r2SCAN meta-GGA predicts that TaVMoRu (F-43m) (remark: doubtful) has a ⟨v_F⟩ of 3.339 10⁵ m/s.
SCAN+rVV10 gives iron(II) sulfide (FeS) (P6_3/mmc) (remark: doubtful) a ⟨v_F⟩ of 2.509 10⁵ m/s.
DFT-LDA predicts that ZnRh2Pt (I4/mmm) has a ⟨v_F⟩ of 1.931 10⁵ m/s.
r2SCAN meta-GGA gives BaAgCuZn (R3m) (remark: doubtful) a ⟨v_F⟩ of 5.731 10⁵ m/s.
LAK predicts that Mg2PtAg (P4/mmm) has a ⟨v_F⟩ of 8.825 10⁵ m/s.
WC gives AuPd (I4_1/amd) a ⟨v_F⟩ of 3.026 10⁵ m/s.
GGA-PBEsol gives HfPdGa (P-6m2) (remark: doubtful) a ⟨v_F⟩ of 4.665 10⁵ m/s.
GGA-PBEsol gives Ba3La (Cmmm) (remark: doubtful) a ⟨v_F⟩ of 2.366 10⁵ m/s.
r2SCAN meta-GGA predicts that TaRuNiAl (F-43m) has a ⟨v_F⟩ of 3.397 10⁵ m/s.
AM05 predicts that Ni2AuIn (P4/mmm) (on the lattice of Pd2AuIn) (remark: doubtful) has a ⟨v_F⟩ of 2.561 10⁵ m/s.
HSE06 hybrid DFT predicts that La2AgMg (Amm2) has a ⟨v_F⟩ of 2.878 10⁵ m/s, a Hill shear modulus of 15.51 GPa, an aggregate Young's modulus Y (VRH) of 40.40 GPa, a Voigt-Reuss-Hill Poisson ratio ν_VRH of 0.302, a longitudinal wave velocity of the polycrystalline aggregate of 3.101 km/s and an isotropic aggregate V_S of 1.652 km/s.
r²SCAN+rVV10 predicts that V (Im-3m) (+1.5% uniaxial strain along [111]) has a ⟨v_F⟩ of 4.110 10⁵ m/s, a polarization-averaged intraband plasma energy of 8.226 eV, an ab-plane unscreened plasma frequency of 8.187 eV, an intraband plasma energy for polarisation parallel to the c axis of 8.302 eV, a product of resistivity and electron mean free path, averaged over directions of 3.507 10⁻¹⁶ Ω m² and a resistivity–mean free path product in the basal plane of 3.563 10⁻¹⁶ Ω m². In the lab, unstrained V (Im-3m) shows a plasma energy of 4.92 eV (from infrared Drude fit, optical) and a plasma energy of 4.9 eV (295 K, Drude fit).
TM predicts that Ca2Au (I4/mmm) (on the lattice of Ca2Rh) has a ⟨v_F⟩ of 4.901 10⁵ m/s.
optB88-vdW predicts that In3Ge (I4/mmm) (on the lattice of In3Sn) has a ⟨v_F⟩ of 9.142 10⁵ m/s.
WC predicts that InGa2Sn (P4/mmm) (remark: doubtful) has a ⟨v_F⟩ of 11.11 10⁵ m/s.
WC predicts that WPt (Pmma) has a ⟨v_F⟩ of 3.973 10⁵ m/s.
M11-L gives HgYAuGa (F-43m) (remark: doubtful) a ⟨v_F⟩ of 6.397 10⁵ m/s.
GGA-PBEsol gives SrMgAuGa (R3m) (remark: doubtful) a ⟨v_F⟩ of 4.824 10⁵ m/s.
HSE06 hybrid DFT predicts that CaYPt2 (P4/mmm) (+1.5% uniaxial strain along [001]) (remark: doubtful) has a ⟨v_F⟩ of 6.511 10⁵ m/s.
GGA-PBEsol predicts that BaLa (P-3m1) (on the lattice of BaSr) (remark: doubtful) has a ⟨v_F⟩ of 1.747 10⁵ m/s.
DFT-LDA predicts that L12 Pt3Ti has a ⟨v_F⟩ of 2.338 10⁵ m/s.
r²SCAN+SOC predicts that B2 ScZn (remark: doubtful) has a ⟨v_F⟩ of 4.163 10⁵ m/s.
HSE12 gives ordered Mg0.25Cd0.25Zn0.5 (I4/mmm) (remark: doubtful) a ⟨v_F⟩ of 13.82 10⁵ m/s.
r2SCAN meta-GGA predicts that In2AuAg (Fm-3m) (remark: doubtful) has a ⟨v_F⟩ of 12.46 10⁵ m/s.
HSE06 hybrid DFT gives TiCuZnIn (F-43m) a ⟨v_F⟩ of 4.174 10⁵ m/s, a Hill shear modulus of 36.32 GPa, an aggregate Young's modulus Y (VRH) of 98.14 GPa, an elastic stiffness constant C11 of 137.1 GPa, an elastic stiffness constant C12 of 96.22 GPa and an elastic stiffness constant C44 of 53.32 GPa.
r²SCAN-L gives Hf2MnRh (P4/mmm) (remark: doubtful) a ⟨v_F⟩ of 3.009 10⁵ m/s.
rSCAN gives BaCu (R-3m) (remark: doubtful) a ⟨v_F⟩ of 3.619 10⁵ m/s.
OFR2 gives Hf2PdAg (P4/mmm) (on the lattice of Lu2PdAg) (remark: doubtful) a ⟨v_F⟩ of 3.222 10⁵ m/s.
HISS predicts that TiZn2Sb (P4/mmm) (remark: doubtful) has a ⟨v_F⟩ of 6.279 10⁵ m/s.
r²SCAN+SOC gives ScPdIn2 (P4/mmm) a ⟨v_F⟩ of 4.154 10⁵ m/s.
GGA-PBEsol gives Ge3C (R3m) (-1.5% uniaxial strain along [11-20]) a ⟨v_F⟩ of 4.285 10⁵ m/s, a polarization-averaged intraband plasma energy of 2.796 eV, a product of resistivity and electron mean free path, averaged over directions of 36.29 10⁻¹⁶ Ω m², a strain-induced change in total energy of 1.350 meV atom⁻¹ and a uniaxial stress (tension positive) of -1.683 GPa.
vdW-DF3-opt2 gives AlYGaSn (Pmmm) a ⟨v_F⟩ of 6.866 10⁵ m/s.